Simulation summary

(001) La5PSb4 surface (I4/mmm), 15.9 Å thick film; HSEsol (remark: doubtful: it includes the strain energy of another functional's geometry); specific surface energy: 0.59 J m-2
Ca4IrCu intermetallic (C2/c), (001)-oriented surface, 5.3 Å thick film; hybrid DFT (HSE06) (remark: doubtful: it includes the strain energy of another functional's geometry); specific surface energy: 0.43 J m-2
lanthanum iron aluminum carbide (La2Fe2Al2C) (C2/m); hybrid DFT (HSE06); DOS within ~0.4 eV of EF: 0.362 states/eV per atom
lanthanum aluminum oxide (La3AlO) (Cmcm), (100)-oriented surface, 3.8 Å thick film; DFT (r2SCAN); specific surface energy: 0.76 J m-2
NiAlPb (F-43m); DFT (r2SCAN); V/N: 18.4 A^3/atom
magnesium nickel phosphide (MgNiP) (P6_3/mmc), sulfur dopant on a phosphorus site, on 1 of 8 sublattice sites; MACE-MPA-0 (machine-learned potential); energy of substitution: -0.35 eV
LaPt4CuGa2 intermetallic (R-3m), zinc dopant on a gallium site, on 1 of 8 sublattice sites; HISS; DOS within ~0.4 eV of EF: 0.326 states/eV per atom
La3IrPt2 intermetallic (C2/m), palladium dopant on a platinum site (site 2 of 2), on 1 of 12 sublattice sites; DFT-PBEsol; DOS within ~0.4 eV of EF: 0.592 states/eV per atom
TiRuIrSn intermetallic (I-4m2), neutral ruthenium on the titanium site, 32-atom supercell, referenced to the pure elements; PET-OMat-S (machine-learned potential); formation energy: 2.70 eV
TiNi6Si2Ge2 (Amm2); DFT-PBEsol; computed band gap Eg: 0.00 eV
(11-20) Zn4CdS2Te3 surface (R3m), 4.2 Å thick film; HISS+SOC; computed band gap Eg: 3.56 eV
Rh2O3(II)-type Fe2O3 (Pbcn), (100) surface, 10.3 Å film; hybrid DFT (HSE06) (remark: doubtful); computed band gap Eg: 0.52 eV [experiment: bulk Fe2O3 (phase not stated): band gap 2.2 eV (bulk)]
rubidium sodium tantalum oxide (RbNaTa2O6) (P4/mmm), neutral oxygen monovacancy (2-fold site), supercell of 30 atoms; Hartree-Fock (remark: doubtful: a hybrid seldom loses a moment, so this one has probably kept a false state from its start); computed largest gap near EF: 5.800 eV
LaH2I (P-3m1); rVV10; computed largest gap near EF: 2.154 eV; computed E_gap (HOMO-LUMO): 2.154 eV
V2Cr3 intermetallic (I4/mmm), neutral vanadium on the chromium site (14-fold site), supercell of 25 atoms; DFT (r2SCAN); mean outward NN displacement Δr around the defect: 0.011 Å; maximum host-atom displacement: 0.021 Å
Y2MnSe4 (I41/amd), I substituting for Se, 1 in 16; hybrid DFT (HSE06) (remark: doubtful: the moment doesn't fit the electron count, so bands are partly filled on this k-mesh); computed largest gap near EF: 1.659 eV; computed E_gap (HOMO-LUMO): 0.000 eV; total magnetic moment per cell: 19.5 Bohr magnetons; max. atomic spin moment ms: 4.514 Bohr magnetons
Ag4SbSe4 (C2/m), (110) surface, 14.7 Å film; DFT (r2SCAN); DOS within ~0.2 eV of EF: 0.323 states/eV per atom
Cd6Te3S2Se (Cm); DFT-PBEsol; me*: 0.07 m0
ScLiAs2O7 (C2), sulfur dopant on an oxygen site (site 1 of 4), on 1 of 21 sublattice sites; r²SCAN+D3(BJ)-ATM; computed largest gap near EF: 4.016 eV; computed E_gap (HOMO-LUMO): 4.016 eV
(010) Cu2GeSeTe2 surface (Imm2), 12.3 Å thick film; DFT (r2SCAN); specific surface energy: 0.31 J m-2
barium gallium silicide (Ba5GaSi2) (I4/mcm), neutral barium monovacancy (13-fold site), 32-atom supercell, referenced to the pure elements; DFT (r2SCAN); formation energy: 1.43 eV
vanadium nickel silicide (VNiSi) (Pnma), (100)-oriented surface, 5.9 Å thick film; DFT (r2SCAN); work function φ: 4.33 eV
indium sulfide (In3S4) (Fd-3m); DFT-PBEsol; V/N: 23.7 A^3/atom [experiment: volume 22.02 Å³/atom (diffraction)]
scandium silver selenide (ScAgSe2) (P-3m1), (10-10)-oriented surface, 6.7 Å thick film; DFT-PBEsol; conduction band minimum below the vacuum level: 4.25 eV
InAl5N5As (P3m1), S substituting for N (site 1 of 5), 1 in 15; PET-OMat-S (machine-learned potential); energy of substitution: 1.86 eV
Sr4NaB3N6 (Im-3m), neutral nitrogen monovacancy, supercell of 28 atoms; DFT (r2SCAN); total magnetic moment per cell: 0.931 Bohr magnetons; max. atomic spin moment ms: 0.080 Bohr magnetons
CaPdCuGa (R3m); PET-OMAD-S (machine-learned potential) (remark: without LO-TO splitting); top zone-centre optical mode: 218 cm-1
CaF2-type NiSi2, platinum dopant on a silicon site, on 1 of 32 sublattice sites; r²SCAN+SOC (remark: doubtful); DOS within ~0.4 eV of EF: 0.244 states/eV per atom
AuCu6Sn5 (P-6m2), Pd substituting for Cu (site 1 of 3), 1 in 18; r²SCAN+rVV10 (remark: doubtful); energy of substitution: -1.03 eV
Mg4YCu (Cmmm), Al substituting for Mg (site 6 of 6), 1 in 32; DFT (r2SCAN); DOS within ~0.4 eV of EF: 0.493 states/eV per atom
MgIrAgIn intermetallic (F-43m), platinum dopant on a silver site, on 1 of 8 sublattice sites; MS0 (remark: doubtful: it includes the strain energy of another functional's geometry); energy of substitution: -0.94 eV
barium magnesium iron oxide (Ba3MgFe2O9) (P-3m1), neutral oxygen monovacancy (next to 2 Fe), 30-atom supercell, referenced to the pure elements; r²SCAN+rVV10; formation energy: 1.04 eV